Formula  Symmetry  System  Method  Remark  Result  experimental value
Ta₅Mo  P4/mmm, No. 123  -  EAM (force field)  -  lowest optical phonon frequency at Γ (imaginary shown as negative) 70.39 cm⁻¹  -
Ga₄Si  I4/m, No. 87  -  MACE-MPA-0 (machine-learned potential)  doubtful: it relaxed to a cell whose proportions differ from the given one's by over 8%  lowest optical phonon frequency at Γ (imaginary shown as negative) 53.75 cm⁻¹  -
KIn₂  Imma, No. 74  -  HSE06  -  lowest optical phonon frequency at Γ (imaginary shown as negative) 54.97 cm⁻¹  -
Zr₄InSiN₂  P-6m2, No. 187  -  PBEsol  -  lowest optical phonon frequency at Γ (imaginary shown as negative) 75.80 cm⁻¹; ab-plane electron-phonon resistivity at 300 K 26.80 μΩ cm; ρ_c (phonon-limited, 300 K) 59.84 μΩ cm; λ 0.468; 300 K electron mean free path 5.495 nm  -
AlGeTe₂  R-3m, No. 166  -  PBEsol  -  lowest optical phonon frequency at Γ (imaginary shown as negative) 78.94 cm⁻¹  -
orthorhombic lanthanum scandium oxide  -  -  r2SCAN  -  lowest optical phonon frequency at Γ (imaginary shown as negative) 91.65 cm⁻¹; average ε_∞ 4.629; polarization-averaged long-wavelength refractive index 2.152  LaScO3 (Pnma): refractive index 2.11 (film, ellipsometry at 400 nm)
CdMnCr₄Se₈  F-43m, No. 216  with the lattice vectors of MgMnCr₄Se₈  r2SCAN  -  lowest optical phonon frequency at Γ (imaginary shown as negative) 82.45 cm⁻¹  -
KRb₃Sr₄Bi₄  I4mm, No. 107  (001) in-plane biaxial strain of +1.2%  SevenNet-0+D3(BJ) (machine-learned potential)  doubtful: it relaxed to a cell whose proportions differ from the given one's by over 8%  lowest optical phonon frequency at Γ (imaginary shown as negative) 34.59 cm⁻¹  -
V6B3C  Amm2  on the lattice of Mo6B3C  r2SCAN  -  lowest optical phonon frequency at Γ (imaginary shown as negative) 189.6 cm⁻¹  -
Ca2Pd3Al  R-3m  -  PBEsol  -  lowest optical phonon frequency at Γ (imaginary shown as negative) 89.58 cm⁻¹  -
Cd₂Hg₂ZnSe₅  R3m, No. 160  -  PET-OMat-S (machine-learned potential)  -  lowest optical phonon frequency at Γ (imaginary shown as negative) 20.07 cm⁻¹; directionally averaged lattice thermal conductivity κ_L at 300 K 1.170 W/m·K; in-plane (⊥ c) lattice thermal conductivity at 300 K 1.340 W/m·K; c-axis lattice thermal conductivity at 300 K 0.828 W/m·K; mean phonon thermal conductivity κ_ph at 300 K, excluding phonon-isotope scattering 1.177 W/m·K  -
KTaO₃ (potassium metatantalate)  Pm-3m, No. 221  under uniaxial strain of -2.4% in the [001] direction  PBEsol  doubtful: two programs disagree under PBEsol  lowest optical phonon frequency at Γ (imaginary shown as negative) -108.0 cm⁻¹  -
SrCa2Ga4  Immm  +2.4% biaxial strain in the (001) plane  PBEsol  -  lowest optical phonon frequency at Γ (imaginary shown as negative) 62.70 cm⁻¹  -
PdNi2Al  P4/mmm  -1.5% uniaxial strain along [001], other dimensions held  PET-OMat-S (machine-learned potential)  -  lowest optical phonon frequency at Γ (imaginary shown as negative) 150.4 cm⁻¹  -
Pt2B  Pnnm  -  PBEsol  -  lowest optical phonon frequency at Γ (imaginary shown as negative) 59.60 cm⁻¹; λ 0.364; 300 K electron mean free path 10.77 nm  -
Zr₂Ag₃  P4/nmm, No. 129  (100) in-plane biaxial strain of -2%  PBEsol  -  lowest optical phonon frequency at Γ (imaginary shown as negative) 54.61 cm⁻¹  -
SrMn₂Bi₂  I4/mmm, No. 139  under 0.5 GPa pressure  r2SCAN  -  lowest optical phonon frequency at Γ (imaginary shown as negative) 58.38 cm⁻¹  -
AuCd-type MoPt  -  -  PBEsol  -  lowest optical phonon frequency at Γ (imaginary shown as negative) 97.37 cm⁻¹  -
NiCu₂  C2/m, No. 12  with the lattice vectors of PtCu₂  PBEsol  -  lowest optical phonon frequency at Γ (imaginary shown as negative) 113.4 cm⁻¹  -
InGaPSb  P2₁/m, No. 11  -  HSE06  -  lowest optical phonon frequency at Γ (imaginary shown as negative) 25.32 cm⁻¹  -
Cd₃Hg₂Zn₃S₈  P3m1, No. 156  -  HSE06  -  lowest optical phonon frequency at Γ (imaginary shown as negative) 19.29 cm⁻¹  -
MgSe (magnesium selenide)  P4₂/mnm, No. 136  (100) in-plane biaxial strain of +0.8%  r2SCAN+D3(BJ)  -  lowest optical phonon frequency at Γ (imaginary shown as negative) 27.58 cm⁻¹; average ε_∞ 4.128; polarization-averaged long-wavelength refractive index 2.032  unstrained MgSe (phase not stated): refractive index 2.44 (at 589 nm); unstrained MgSe (rock-salt, Fm-3m): electronic permittivity 5.95
CsIrS₂  P-3m1, No. 164  -  r2SCAN+D3(BJ)-ATM  -  lowest optical phonon frequency at Γ (imaginary shown as negative) 57.48 cm⁻¹; average ε_∞ 8.065; polarization-averaged long-wavelength refractive index 2.840  -
LiTaRuSn  F-43m, No. 216  -  PBEsol  -  lowest optical phonon frequency at Γ (imaginary shown as negative) 157.8 cm⁻¹; average ε_∞ 22.21; directionally averaged lattice thermal conductivity κ_L at 300 K 18.78 W/m·K; mean phonon thermal conductivity κ_ph at 300 K, excluding phonon-isotope scattering 19.87 W/m·K; polarization-averaged long-wavelength refractive index 4.713; optical birefringence (extraordinary minus ordinary) 0.000  -
Sr2BiNbO6  C2/m  -  PBEsol  -  lowest optical phonon frequency at Γ (imaginary shown as negative) -52.59 cm⁻¹; average ε_∞ 5.968; polarization-averaged long-wavelength refractive index 2.443  -
Nb₄InZnC₂  P-6m2, No. 187  -  PBEsol  -  lowest optical phonon frequency at Γ (imaginary shown as negative) 68.71 cm⁻¹; ab-plane electron-phonon resistivity at 300 K 28.80 μΩ cm; ρ_c (phonon-limited, 300 K) 49.94 μΩ cm; λ 0.318; 300 K electron mean free path 6.589 nm  -
Ni₂Cd₃  P-3m1, No. 164  -  r2SCAN  -  lowest optical phonon frequency at Γ (imaginary shown as negative) 90.66 cm⁻¹  -
Rb2TlInO4  P2/m  -1% biaxial strain in the (010) plane  PBEsol  -  lowest optical phonon frequency at Γ (imaginary shown as negative) 75.25 cm⁻¹; average ε_∞ 4.667; polarization-averaged long-wavelength refractive index 2.160  -
TiAgB  Cmcm, No. 63  (100) in-plane biaxial strain of -2.4%  MACE-MPA-0 (machine-learned potential)  -  lowest optical phonon frequency at Γ (imaginary shown as negative) 112.4 cm⁻¹  -
WReS₃Te  P3m1, No. 156  +2.25% [0001]/[1-100] shear strain  rVV10  -  lowest optical phonon frequency at Γ (imaginary shown as negative) 17.51 cm⁻¹  -
Rb3BAs2  C2/c  at 1.5 GPa  HSE06  -  lowest optical phonon frequency at Γ (imaginary shown as negative) 46.33 cm⁻¹  -
Sn₂PbGeSe₈  P2/m, No. 10  +4.5% [100]/[010] shear strain  rVV10  -  lowest optical phonon frequency at Γ (imaginary shown as negative) -46.62 cm⁻¹  -